C6H11NO2 in P-1, #2, under uniaxial strain of +1.5% in the [010] direction
functional: r2SCAN+D3(BJ)-ATM
remark: doubtful: a label or description may not fit the structure that was computed
hole eff. mass (directional harmonic avg.): 4.340 m0
uniaxial stress σ (positive in tension): 0.203 GPa

Cs2Rh2NiS4 in Cmme, #67, biaxial ε∥ = -2.4%, (001) plane
functional: DFT-r2SCAN
ΔE vs. the undeformed cell: 6.497 meV per atom
mean biaxial stress (tension positive): -1.692 GPa

La3FeIn in Pm-3m, #221
functional: DFT-r2SCAN
Voigt-Reuss-Hill Poisson ratio ν_VRH: 0.293
speed of sound (longitudinal, polycrystalline): 3.486 km s⁻¹
vt (polycrystal): 1.887 km s⁻¹
Debye temperature from elastic constants: 204.2 K

Ag6Ge2O7 in P21, #4, under uniaxial strain of +2% in the [001] direction
functional: DFT-PBEsol
atomic volume: 14 Å³ per atom
measured: unstrained Ag6Ge2O7 (P21): volume 14.50 Å³/atom (diffraction)

vanadium(IV) sulfide in P42/mnm, #136, [001], [110] shear strain component = +3.38%
functional: DFT (LDA)
DOS near EF (about ±0.2 eV): 0.869 states/eV per atom

Cr8Ir in I4/mmm, #139, under uniaxial strain of +1.5% in the [001] direction
functional: PET-OMat-S (machine-learned potential)
ΔE vs. the undeformed cell: 2.670 meV per atom
uniaxial stress σ (positive in tension): 4.654 GPa

Ti2NbVO8 in Pmmm, #47
functional: DFT (LDA)
formation energy from the elements: -3.2 eV/atom

Nb2MnRu3 in P4/mmm, #123
functional: PET-OMat-S (machine-learned potential)
remark: not the ground state
atomic volume: 15 Å³ per atom

CdMg7S6Se2 in P3m1, #156, biaxial ε∥ = +2%, (0001) plane
functional: DFT-PBEsol
conduction-band effective mass: 0.24 m0

ordered SrTe0.25Se0.75 in Imma, #74
functional: PET-MAD-S 1.6+D3(BJ) (machine-learned potential)
atomic volume: 32 Å³ per atom

Ag2Cr2SnS6 in C2/c, #15
functional: DFT-HSE06
computed energy band gap: 1.9 eV

SrAgBi in P-6m2
functional: DFT-PBEsol
atomic volume: 30 Å³ per atom
measured: SrAgBi (P63/mmc): volume 29.10 Å³/atom (diffraction)

LiNCO in R3m, #160
functional: vdW-DF2
frequency of the lowest Γ-point optical mode (negative values denote imaginary frequencies): 94.86 cm^-1

Hf6RhSn2 in P-62m, #189
functional: DFT-r2SCAN
DOS near EF (about ±0.2 eV): 0.680 states/eV per atom

Ta4SiC2P in P-6m2, #187
functional: DFT-PBEsol
computed energy band gap: 0.0 eV

Ba2OsN2 in I4/mmm, #139
functional: DFT-PBEsol
Hill shear modulus: 26.33 GPa
Young's modulus (Voigt–Reuss–Hill average): 69.64 GPa
elastic stiffness coefficient c11: 97.71 GPa
elastic stiffness coefficient c12: 49.26 GPa
elastic stiffness coefficient c13: 41.65 GPa
elastic stiffness coefficient c33: 130.9 GPa

Mn5B2Si in I4/mcm, #140
functional: DFT-PBEsol
atomic volume: 10 Å³ per atom

Sc4BiSe3 in Pmmm
functional: DFT-PBEsol
formation energy from the elements: -1.4 eV/atom

SnPtS2Te2 in P2/m, #10, biaxial ε∥ = +2.4%, (001) plane
functional: DFT (LDA)
atomic volume: 24 Å³ per atom

Li7Nb12S24 in P-1, #2
functional: MACE-MPA-0 (machine-learned potential)
bulk elastic modulus: 57 GPa

HfV6P4 in P-6m2, #187, lattice parameters set to HfCr6P4 values
functional: MACE-MPA-0 (machine-learned potential)
elastic stiffness coefficient c44: 159.4 GPa
Voigt-Reuss-Hill Poisson ratio ν_VRH: 0.341
speed of sound (longitudinal, polycrystalline): 8.107 km s⁻¹
vt (polycrystal): 3.983 km s⁻¹
Debye temperature from elastic constants: 575.2 K

Pd3Ni3Ag2AuSn6 in R3, +2% biaxial strain in the (10-10) plane
functional: DFT-PBEsol
DOS near EF (about ±0.4 eV): 0.361 states/eV per atom
ΔE vs. the undeformed cell: 7.698 meV per atom
mean biaxial stress (tension positive): 3.326 GPa

Ru2Ir9Co in P4/mmm, #123, biaxial ε∥ = -2.4%, (001) plane
functional: DFT-PBEsol
DOS near EF (about ±0.4 eV): 0.949 states/eV per atom
spin polarization around the Fermi energy: -1.08 %
ΔE vs. the undeformed cell: 36.19 meV per atom
mean biaxial stress (tension positive): -18.16 GPa

Pd6Si in P4/mmm, #123
functional: DFT-PBEsol
computed energy band gap: 0.0 eV

Ni4In3Sn3Sb2 in R3m, #160
functional: DFT-HSE06
DOS near EF (about ±0.4 eV): 0.302 states/eV per atom

1T-tantalum disulphide, under uniaxial strain of +1% in the [11-20] direction
functional: OFR2
DOS near EF (about ±0.2 eV): 0.539 states/eV per atom
mean Fermi velocity ⟨vF⟩: 4.998 10⁵ m/s

RbMgAgTe2 in I-4m2, #119
functional: PBEsol+D3(BJ)
formation energy from the elements: -0.8 eV/atom

KBrCl6 in C2/m, #12, [100], [010] shear strain component = +1.5%
functional: DFT-HSE06
remark: doubtful: the step to a band edge, which was taken from another method's bands, may not hold here
computed minimum vertical band gap: 3.133 eV

TiSe2 in P63mc, at 4 GPa
functional: HSE06+D3(BJ)
DOS near EF (about ±0.2 eV): 0.167 states/eV per atom

Sr2AuSbO6 in C2/m, #12, lattice parameters set to Sr2AuBiO6 values
functional: DFT-PBEsol
remark: doubtful
conduction-band effective mass: 3.59 m0

CaPdAl6 in P4/mmm, #123
functional: revTPSS
power reflection coefficient at 589 nm: 61.96 %
real part of the complex refractive index at 589 nm: 3.789
extinction coefficient at 589 nm: 4.112
real part of the complex refractive index at 193 nm: 0.737
extinction coefficient at 193 nm: 1.875

BaCaLi2Bi4 in Imma, #74
functional: DFT-PBEsol
formation energy from the elements: -0.6 eV/atom